CuAu-ordered silver indium disulfide by DFT-PBE (remark: doubtful: it relaxed to a cell whose proportions differ from the given one's by over 8%) -> volume 25.2 Å³/atom [experiment: AgInS2 (R-3m): volume 19.76 Å³/atom (diffraction)]
LiAg₂Cl₂Br (space group P3m1), +3% (0001) biaxial strain by DFT-PBE -> volume 22.3 Å³/atom
Cd3HgZn2Te6 (space group Cm) by DFT-r2SCAN -> electron effective mass 0.08 m_e
Cs3BrI2 (space group P4/mmm), +1.5% biaxial strain in the (001) plane by LAK -> hole mass (harmonic mean over directions) 1.162 m_e